| Crystal | Symmetry | System | Theory | Remark | Result | measured |
|---|---|---|---|---|---|---|
| Mo$_{2}$SnB | No. 160 | - | r²SCAN | - | density of states within about 0.2 eV of the Fermi level 0.568 states/eV per atom; mean Fermi velocity 4.182 10⁵ m/s | - |
| MnRuPtGa | No. 160 | - | r²SCAN | - | volume 14 Å³/atom | - |
| Ta2WCo9 | R3m | - | PBEsol | - | volume 11 Å³/atom | - |
| gamma-CuTi-type TiAg | - | ε_[110] = -1.6%, uniaxial | r²SCAN | - | lattice constant a 2.888 Å; lattice constant c 8.194 Å; density 7.572 g/cm³; mean distance to the nearest neighbour 2.828 Å; shortest distance from Ti to its first shell of neighbours 2.769 Å; longest distance from Ti to its first shell of neighbours 2.950 Å | unstrained TiAg (P4/nmm): a = 2.903 Å |
| double perovskite Ba$_{2}$YSbO$_{6}$ | No. 225 | under +2.25% shear between [110] and [001] | mBJ | doubtful | mean electron effective mass 0.53 m_e | - |
| CdSr$_{2}$RhO$_{5}$ | No. 71 | - | OFR2 | - | density of states within about 0.2 eV of the Fermi level 0.306 states/eV per atom | - |
| La2Cr2CSi2 | I4/mmm | at 2 GPa | r²SCAN | - | volume 18 Å³/atom | - |
| C$_{2}$H$_{5}$O$_{3}$Re | No. 14 | at 4.5 gigapascals | rVV10 | - | volume 9 Å³/atom | C2H5O3Re (P21/c) at ambient pressure: volume = 11.16 Å³/atom (150 K, diffraction) |
| Ba$_{2}$Ag$_{4}$InSi$_{3}$ | No. 115 | - | PBEsol | - | density of states within about 0.2 eV of the Fermi level 0.482 states/eV per atom; shear modulus (Hill average) 33.09 GPa; Young's modulus (Hill average) 85.79 GPa; elastic constant C11 116.7 GPa; elastic constant C12 33.65 GPa; elastic constant C13 56.64 GPa | - |
| Mo$_{2}$Ga$_{2}$C | No. 194 | - | r²SCAN | - | lattice constant a 3.052 Å; lattice constant c 17.97 Å; density 7.867 g/cm³; mean distance to the nearest neighbour 2.251 Å; shortest distance from C to its first shell of neighbours 2.115 Å; longest distance from C to its first shell of neighbours 2.115 Å | a = 3.033, c = 18.081 Å |
| Ti$_{3}$Co$_{2}$Au$_{3}$ | No. 189 | at 8 gigapascals | EAM (force field) | - | volume 15 Å³/atom | - |
| CdSnBr$_{6}$ | No. 148 | - | PET-OMAD-S (machine-learned potential) | - | volume 29 Å³/atom | - |
| C8H20Cl4Se2Sn | P21/c | at 0.5 GPa | r²SCAN+D3(BJ)-ATM | - | mean electron effective mass 1.76 m_e | - |
| Nb$_{2}$WReTe$_{8}$ | No. 25 | - | LDA+SOC | - | density of states within about 0.4 eV of the Fermi level 0.582 states/eV per atom | - |
| V3AuN | Pm-3m | - | MGGAC | - | density of states within about 0.4 eV of the Fermi level 0.860 states/eV per atom | - |
| Cs2KCoF6 | Fm-3m | - | r²SCAN | - | net magnetic moment 0.4 μB/atom | - |
| LiAg2PS4 | I-42m | - | PET-OMat-S (machine-learned potential) | without LO-TO splitting | highest zone-center phonon frequency 479 cm-1 | - |
| Ti$_{2}$W$_{7}$ | No. 164 | - | SCAN | doubtful: it includes the strain energy of another functional's geometry | formation energy -0.1 eV/atom | - |
| Ti$_{5}$Mo$_{3}$ | No. 123 | - | HSE06 | - | volume 16 Å³/atom | - |
| Co$_{3}$Ni$_{3}$Cu | No. 8 | - | MACE-MPA-0 (machine-learned potential) | - | shear modulus (Hill average) 96.99 GPa; Young's modulus (Hill average) 250.2 GPa; Poisson's ratio (Hill average) 0.290; longitudinal speed of sound in a polycrystal 6.066 km/s; transverse speed of sound in a polycrystal 3.301 km/s; elastic Debye temperature 491.5 K | - |
| K2Au4AsP | P1 | - | r²SCAN | - | hole mass (harmonic mean over directions) 0.191 m_e | - |
| W2Co3NiSi6 | R3m | - | r²SCAN | - | density of states within about 0.4 eV of the Fermi level 0.453 states/eV per atom | - |
| ZrNi$_{5}$Ag$_{2}$ | No. 139 | - | WC | - | calculated band gap 0.0 eV | - |
| Zr$_{2}$GeAsTe$_{2}$ | No. 115 | - | MS-PBEl | - | reflectance at 589 nm 51.37 %; refractive index at 589 nm 4.181; extinction coefficient at 589 nm 2.747; refractive index at 193 nm 1.277; extinction coefficient at 193 nm 2.659 | - |